First-principles data

Calculations on monoclinic Sr3As2O4F4 (No. 14) with DFT-HSE06 yield an enthalpy of formation of -2.9 eV per atom.
With r²SCAN+rVV10, we obtain for Ag2SiS3 (C2/m) a mass density of 4.39 g/cm3, an energy relative to competing phases of 57 meV per atom and a cohesive energy Ec of 3.80 eV per atom. Measurements on Ag2SiS3 (monoclinic, P21/c) find a density of 4.3988 g/cm³ (calculated from X-ray cell).
With DFT-HSE06, we obtain for monoclinic Ca2MgWO6 (No. 14) a calculated band gap of 4.9 eV.
Calculations on Ac4Ga2PN5 (C2/c) with r²SCAN+rVV10 yield an average volume per atom of 19 A^3/atom.
Calculations on monoclinic K2TiCl4 (No. 15) with r²SCAN+U yield an average volume per atom of 28 A^3/atom.
Calculations on trigonal Na2SO3 (No. 147) with DFT-r2SCAN yield an EST(h⁺) of 1.33 eV and a depth of the in-gap state of the self-trapped hole of 3.09 eV.
Calculations on cubic Li2CdCl4(310) (No. 227) with r²SCAN+rVV10 yield an ionisation potential from a semi-local functional of 7.88 eV and a semilocal electron affinity χ = E_vac − EC of 3.60 eV.
Calculations on orthorhombic Li2ZnF4 (No. 65) with DFT-r2SCAN yield a net magnetic moment μ of 0.0 Bohr magnetons per atom.
With DFT-r2SCAN, we obtain for trigonal Ni2Te(0001) (No. 164) (non-spin-polarized) an electron work function of 4.2 eV.
With r²SCAN+rVV10, we obtain for orthorhombic KCdF3 (No. 62) an average volume per atom of 15 A^3/atom. Experiment gives it a volume of 16.13 Å³/atom (diffraction).
Calculations on tetragonal InTi2N2 (No. 129) with DFT-r2SCAN yield a mass density of 6.06 g/cm3, an energy relative to competing phases of 145 meV per atom, a cohesive energy Ec of 5.68 eV per atom and a D(EF) of 0.42 per eV per atom.
With DFT-r2SCAN, we obtain for orthorhombic Ti2ZnN(150) (No. 63) an electron work function of 3.7 eV.
Calculations on monoclinic PdHf15O32 (No. 5) with DFT-r2SCAN yield a bulk modulus B of 188 GPa.
Calculations on triclinic Bi2TiTeO8 (No. 2) with QSGW yield a calculated band gap of 4.5 eV.
Calculations on monoclinic SrCuAuO4 (No. 15) with DFT-HSE06 yield a calculated band gap of 2.3 eV.
With DFT-r2SCAN, we obtain for orthorhombic CaSn2Te3 (No. 65) a calculated band gap of 0.0 eV.
With DFT-r2SCAN, we obtain for cubic MgZr3CN3 (No. 221) an average volume per atom of 12 A^3/atom.
Calculations on monoclinic CuIr15O36 (No. 10) with DFT-r2SCAN yield a net magnetic moment μ of 0.1 Bohr magnetons per atom.
Calculations on H in an interstitial position (H(i)) in orthorhombic LiTi13Al26 (No. 47) with DFT-r2SCAN yield an Eb of one added H atom of 0.96 eV, a partial atomic volume of a single added H atom of 0.1 Å^3 and a M_tot(host cell + one H atom) − M_tot(host cell) of -0.13 μB.
With r²SCAN+rVV10, we obtain for monoclinic Nb3W2Si3C(131) (No. 12) a surface energy of 2.7 J/m².
With DFT-r2SCAN, we obtain for triclinic Ag15MgCd8AlGe7Se32(01-1) (No. 1) a surface energy of 0.3 J/m².
With DD-r²SCANH with spin-orbit coupling, we obtain for orthorhombic LiBaAlTe3 (No. 63) a calculated band gap of 2.0 eV.
Calculations on monoclinic LiCo3O6 (No. 12) with DFT-r2SCAN yield a shear modulus μ of 45 GPa and a modulus of elasticity of 115 GPa.
With DD-r²SCANH with spin-orbit coupling, we obtain for sulvanite-type Cu3VTe4 (P-43m) a DD-r²SCANH Eg(min. direct) − Eg(fundamental) of 0.30 eV.
Calculations on rhombohedral Ca3Sn2Te4 (No. 166) with DFT-r2SCAN yield a net magnetic moment μ of 0.0 Bohr magnetons per atom.
Calculations on Sr2Ru3O12 (C2/c) with DFT-r2SCAN yield a mass density of 4.19 g/cm3 and a cohesive energy Ec of 4.79 eV per atom.
Calculations on trigonal BaSn2Te2(01-11) (No. 164) with r²SCAN+rVV10 yield an electron work function of 4.5 eV.
With r²SCAN+rVV10, we obtain for LiBaGa3N4 (P42/m) a mass density of 5.95 g/cm3, an energy relative to competing phases of 23 meV per atom and a cohesive energy Ec of 4.28 eV per atom.
Calculations on NbVO2F6 (Cm) with DFT-HSE06 yield a calculated Eg^dir of 4.37 eV and a calculated Eg (with SOC) of 4.37 eV.
With r²SCAN+U, we obtain for tetragonal Lu6V5SiO24 (No. 119) (remark: the magnetic order is undecided) a net magnetic moment μ of 0.0 Bohr magnetons per atom.
Calculations on hexagonal Pd4B (No. 194) with DFT-r2SCAN yield a mass density of 10.51 g/cm3, an energy relative to competing phases of 154 meV per atom, a cohesive energy Ec of 4.61 eV per atom and a D(EF) of 0.45 per eV per atom.
With r²SCAN+rVV10, we obtain for the (001) surface of CsAl2SbTe2 (P-4m2) a valence band maximum below the vacuum level of 1.8 eV.